marcasite FeTe2 (Pnnm) by PBEsol => unit cell dimension a 5.194 Å, unit-cell parameter b 6.188 Å, c lattice constant 3.851 Å, density 8.345 g/cc, average nearest-neighbor distance ⟨d<sub>NN</sub>⟩ 2.525 Å; vs measured: a = 5.29, b = 6.27, c = 3.86 Å (on the paper's own axes), density = 8.094 g/cm³ (frohbergite, X-ray)
TiVC<sub>2</sub> (P4/mmm) by r²SCAN => elastic tensor component C<sub>13</sub> 129.1 GPa, elastic tensor component C<sub>33</sub> 620.8 GPa, elastic tensor component C<sub>44</sub> 207.5 GPa, polycrystalline Poisson's ratio ν (Hill average) 0.200, polycrystalline longitudinal elastic wave velocity v<sub>l</sub> 10.39 km/s, aggregate shear-wave velocity V<sub>S</sub> 6.365 km/s
rock-salt NaBr (Fm-3m) by LDA => volume 24.4 Å3/atom; vs measured: volume = 26.65 Å³/atom (305 K, diffraction)
ordered Sr<sub>0.5</sub>Ca<sub>0.5</sub>S (P4/mmm) by PBE (remark: doubtful: it includes the strain energy of another functional's geometry) => enthalpy of mixing ΔH<sub>mix</sub> from the Fm-3m end members CaS and SrS 29.14 meV/atom